Calculations on ordered Hf0.5Ti0.5O2 in No. 115 (at p = 9 GPa) with r2SCAN yield a volume per atom of 10.0 Å^3/atom.
With rigid-ion Morse (force field), we obtain for ordered Mg0.5Zn0.5O in No. 123 (+1% strain applied along the [100] axis) a volume per atom of 9.3 Å^3/atom.
Calculations on InAg5SbO6 in No. 149 with PBEsol yield a volume per atom of 13.9 Å^3/atom.
Calculations on InSb in No. 123 with PBEsol yield a volume per atom of 27.0 Å^3/atom. In experiments on InSb (F-43m), the volume is 33.98 Å³/atom (diffraction).
With rev-vdW-DF2, we obtain for ordered Hf0.5Ti0.5S2 in No. 164 a volume per atom of 20.4 Å^3/atom.
With MACE-MPA-0 (machine-learned potential), we obtain for Bi7Sb in No. 160 (+1% strain applied along the [0001] axis) a volume per atom of 36.6 Å^3/atom.
With SCAN, we obtain for NiCo3Si8 in No. 221 a volume per atom of 12.5 Å^3/atom.
With GFN1-xTB (tight binding), we obtain for willemite-II Si3N4 in I-43d (-0.5% biaxial strain in the (001) plane) a volume per atom of 10.4 Å^3/atom. As measured, unstrained Si3N4 (P63/m) has a volume of 10.40 Å³/atom (295 K, diffraction).
With LDA, we obtain for HTaO3 in No. 167 (at p = 4 GPa) a volume per atom of 8.5 Å^3/atom.
Calculations on B2Al2Sb3As in No. 160 with PBE yield a volume per atom of 22.8 Å^3/atom.
With PBEsol, we obtain for Mo2O3S3 in No. 12 (at p = 2.5 GPa) a volume per atom of 18.3 Å^3/atom.
With GFN1-xTB (tight binding), we obtain for SiC in P-6m2 a volume per atom of 9.8 Å^3/atom. When SiC (R3m) is measured, the volume is 10.36 Å³/atom (diffraction).
Calculations on AgCu2Al in Fm-3m with EAM (force field) yield a volume per atom of 14.5 Å^3/atom.
With PET-OMAD-S (machine-learned potential), we obtain for WTiO4 in Cmmm (-2% uniaxial strain along [100]) a volume per atom of 10.6 Å^3/atom.
Calculations on BaGeO3 in P63/mmc with PBE yield a volume per atom of 14.8 Å^3/atom.
Calculations on Al2FeNb3C in No. 227 with PBE yield a volume per atom of 14.1 Å^3/atom.